Simulation summary

According to HSE06, Pd6CuAuIn2 (P-1, #2) (-0.8% biaxial strain in the (001) plane) has a V/N of 15.7 Å^3/atom. According to MACE-MPA-0 (machine-learned potential), YLuTa2O8 (I-4, #82) has a V/N of 12.5 Å^3/atom. According to PBEsol, lanthanum zirconium oxide (Fd-3m, #227) (+1% biaxial strain in the (001) plane) has a V/N of 14.2 Å^3/atom. Measurements on unstrained La2Zr2O7 (Fd-3m) find a volume of 14.26 Å³/atom (diffraction). According to r2SCAN, U2TlSe6 (Immm, #71) (+1.2% biaxial strain in the (001) plane) has a V/N of 28.1 Å^3/atom. When unstrained U2TlSe6 (Immm) is measured, the volume is 26.97 Å³/atom (100 K, diffraction). At the SevenNet-0 (machine-learned potential) level, Y2NiAl4Ge2 (I4/mmm, #139) shows a V/N of 18.7 Å^3/atom. According to LDA, K2CaBr4 (I4/mmm, #139) has a V/N of 34.2 Å^3/atom. At the r2SCAN level, AuGe4 (Ccce, #68) (+1.2% biaxial strain in the (010) plane) shows a V/N of 19.3 Å^3/atom. At the r2SCAN level, CaLaAuSSe2 (Cmcm, #63) shows a V/N of 25.0 Å^3/atom. At the PBEsol level, potassium hexabromotitanate(IV) (I4/m, #87) shows a V/N of 30.2 Å^3/atom. At the rev-vdW-DF2 level, marcasite iron ditelluride (Pnnm, #58) shows a V/N of 21.1 Å^3/atom. In the lab, it shows a volume of 21.44 Å³/atom (diffraction). At the PBEsol level, Nb2Co3Zn2 (R-3m, #166) (spins alternating (10-10) planes) shows a V/N of 13.7 Å^3/atom. According to PBEsol, ZnHg2S2Se (C2, #5) has a V/N of 22.2 Å^3/atom. At the PBEsol level, CrPt6Pb (P4/mmm) shows a V/N of 15.7 Å^3/atom. At the PET-OMAD-S (machine-learned potential) level, Al2Ti2O7 (C2/c, #15) shows a V/N of 11.8 Å^3/atom. At the vdW-DF2 level, W2S3Se (P3m1, #156) shows a V/N of 21.0 Å^3/atom. At the PET-MAD-S 1.6 (machine-learned potential) level, Sn7C6Si (R3m, #160) shows a V/N of 18.7 Å^3/atom. At the Stillinger-Weber (force field) level, Hg3Zn2Te5 (Cm, #8) shows a V/N of 31.4 Å^3/atom. At the HSE06 level, Ti5CoZn4 (P4/mmm, #123) shows a V/N of 14.8 Å^3/atom. At the optB88-vdW level, calcium acetylide (I4/mmm, #139) (+4.5% biaxial strain in the (001) plane) shows a V/N of 17.2 Å^3/atom. When unstrained CaC2 (P-1) is measured, the volume is 16.32 Å³/atom (diffraction). According to HSE06, L12 lanthanum tristannide has a V/N of 27.4 Å^3/atom. Measurements on it find a volume of 27.17 Å³/atom (diffraction). According to SCAN, AuZn2Ga (P4/mmm, #123) has a V/N of 15.6 Å^3/atom. At the r2SCAN level, Co2PtMn (Pmmm, #47) shows a V/N of 12.9 Å^3/atom. At the PET-OMat-S+D3(BJ) (machine-learned potential) level, Ba2PbZr3O9 (C2, #5) shows a V/N of 14.9 Å^3/atom. According to r2SCAN+D3(BJ), C3I3N3 (R-3c, #167) (at 4.5 GPa) has a V/N of 18.1 Å^3/atom. At the HSE06 level, indium(I) oxide (Fd-3m, #227) shows a V/N of 60.0 Å^3/atom. According to r2SCAN, Pb2NaCuS2F2 (P-4m2, #115) has a V/N of 18.3 Å^3/atom. At the SCAN level, HfV2WO10 (P4, #75) (at 10 GPa) shows a V/N of 11.4 Å^3/atom. According to r2SCAN, Zr4NiPt3Ge4 (Pm, #6) (-3% uniaxial strain along [010]) has a V/N of 16.6 Å^3/atom. At the PBEsol level, B3P2As (Pmm2, #25) (at 8 GPa) shows a V/N of 11.7 Å^3/atom. According to PBEsol, Al5NAs2Sb2 (Cm, #8) (at 2 GPa) has a V/N of 22.1 Å^3/atom. At the SCAN+rVV10 level, Mo2CrMn (Fm-3m, #225) shows a V/N of 13.2 Å^3/atom. At the rev-vdW-DF2 level, W3VS7Te (P3m1, #156) (spins ferromagnetic) shows a V/N of 18.6 Å^3/atom.